trigonal Li3Pd4Ga2 (#164) by r2SCAN -> formation energy -0.64 eV per atom
monoclinic Y3NS3 (#14) by r2SCAN -> formation energy -2.26 eV per atom
Ba2PdAg3In4 (P-4m2) by r2SCAN -> formation energy -0.43 eV per atom
triclinic C11H13N2O2PS (#2) by r²SCAN+rVV10 -> formation energy -0.23 eV per atom
orthorhombic HfMnFe (#74) by r2SCAN -> formation energy -0.16 eV per atom
Ca2PdGa3 (P63/mmc) by r2SCAN -> formation energy -0.67 eV per atom
SmNiGe3 (Cmmm) by r2SCAN -> formation energy -0.63 eV per atom
CeHg3Se2F6 (C2/m) by r²SCAN+rVV10 -> formation energy -2.23 eV per atom
Pt5Ag4 (I4/mmm) by r2SCAN -> formation energy 0.00 eV per atom
tetragonal SrIrPdGa2 (#129) by r2SCAN -> formation energy -0.69 eV per atom
La3PdSi2 (Pnma) by r2SCAN -> formation energy -0.83 eV per atom
monoclinic FrK5F6 (#12) by r2SCAN -> formation energy -2.87 eV per atom
rhombohedral AlRhF6 (#148) by r2SCAN -> formation energy -2.80 eV per atom
tetragonal Er5Rh4Ge10 (#127) by r2SCAN -> formation energy -0.85 eV per atom
tetragonal SrCdPF (#129) by r2SCAN -> formation energy -2.02 eV per atom
Cr2Rh9Cu (P4/mmm) by r2SCAN -> formation energy -0.08 eV per atom
rhombohedral CaEu2TeO6 (#148) by r2SCAN -> formation energy -2.56 eV per atom
Ba2Sn2Sb3 (C2/m) by r²SCAN+rVV10 -> formation energy -0.70 eV per atom
orthorhombic FrCuPaSe3 (#63) by r²SCAN+rVV10 -> formation energy -1.36 eV per atom
trigonal Cs3AgCr2O8 (#164) by r2SCAN -> formation energy -1.91 eV per atom
MoMnPd4 (P4/mmm) by r2SCAN -> formation energy -0.25 eV per atom
hexagonal Cu3Zn (#194) by r2SCAN -> formation energy -0.08 eV per atom [experimental value: Cu3Zn (phase not stated): formation enthalpy -30.1 kJ/mol (298 K)]
orthorhombic Na5CuO2(OH)2 (#62) by r2SCAN -> formation energy -1.34 eV per atom
LaNiIrSnP (P4/nmm) by r2SCAN -> formation energy -0.84 eV per atom
FrCuO (Cmcm) by r²SCAN+rVV10 -> formation energy -1.04 eV per atom
perovskite TlNiO3 by r²SCAN+U -> formation energy -0.89 eV per atom
YGa2 (P6/mmm) by r2SCAN -> formation energy -0.77 eV per atom [experimental value: formation enthalpy -204.3 kJ/mol (powder, high-temperature direct synthesis calorimetry)]
tetragonal YbRhIn5 (#123) by r2SCAN -> formation energy -0.52 eV per atom
orthorhombic SnTaS3 (#62) by r²SCAN+rVV10 -> formation energy -0.88 eV per atom
Fe2RhO (P3m1) by r2SCAN -> formation energy -0.61 eV per atom
CaSbS3 (Pnma) by r2SCAN -> formation energy -1.04 eV per atom
rhombohedral CsK(ClO4)2 (#166) by r2SCAN -> formation energy -0.74 eV per atom